Calculated properties

According to DD-PBE0, SnGeSeTe (P2_1/m, no. 11) (ε = +2% along [010], all other strain components zero) (remark: doubtful: the step to a band edge, which was taken from another method's bands, may not hold here) has a calculated band gap of 0.66 eV.
At the rigid-ion Morse (force field) level, Ba2ZnO3 (Pnma, no. 62) shows a volume of 17.0 Å³ per atom. Experimentally, Ba2ZnO3 (C2/c) has a volume of 17.36 Å³/atom (diffraction).
According to r²SCAN+D3(BJ), Ga6Se5S (Cm, no. 8) has a density of 4.849 g/cm³, a mean distance to the nearest neighbour of 2.411 Å, a lattice constant a of 6.469 Å, a lattice constant b of 11.20 Å, a lattice constant c of 8.273 Å and a β of the conventional cell of 105.1 °.
At the evGW0@r²SCAN level, Na2AgBi (Cmcm) shows a calculated band gap of 0.68 eV.
According to HSE06, CdHgZn2Se4 (Cm, no. 8) has a mean distance from Se to its 4 nearest neighbours of 2.571 Å.
At the r²SCAN+D3(BJ) level, Zr3SSe5 (P31m, no. 157) shows a calculated band gap of 0.69 eV.
According to MACE-MPA-0 (machine-learned potential), CrB-type tantalum monoboride (under +3% shear between [100] and [010]) has a lowest optical phonon at the zone centre (negative if imaginary) of 162.4 cm⁻¹.
According to LDA, AgBi3S6 (P-1, no. 2) has a lowest optical phonon at the zone centre (negative if imaginary) of 28.79 cm⁻¹.
According to LDA, Sr2CaSnTe2Se2 (P2/m, no. 10) (under +1.2% shear between [001] and [010]) has a calculated band gap of 1.62 eV.
At the CHGNet 0.3.0+D3(BJ) (machine-learned potential) level, LaIBr2 (Cmc2_1, no. 36) (uniaxial strain ∥ [100]: +2%) (remark: doubtful: it relaxed to a cell whose proportions differ from the given one's by over 8%; without LO-TO splitting) shows a highest zone-center phonon frequency of 118 cm⁻¹.
According to WC, RuPdNi2Si2 (P4mm) has a volume of 12.3 Å³ per atom.
According to Stillinger-Weber (force field), CdHg3Zn2Se6 (P3m1, no. 156) has a volume of 26.1 Å³ per atom.